Computed values

DFT-LDA predicts that hcp Co (P63/mmc) has a DOS near E_F (about ±0.2 eV) of 0.889 states/eV per atom, an average electron speed at the Fermi level of 3.739 10⁵ m/s, a spin polarisation in the vicinity of the Fermi level of -50.72 % and a maximum local spin moment of 1.535 μ_B. Experiment gives it an ordered moment of 1.71 μB (powder, for Co).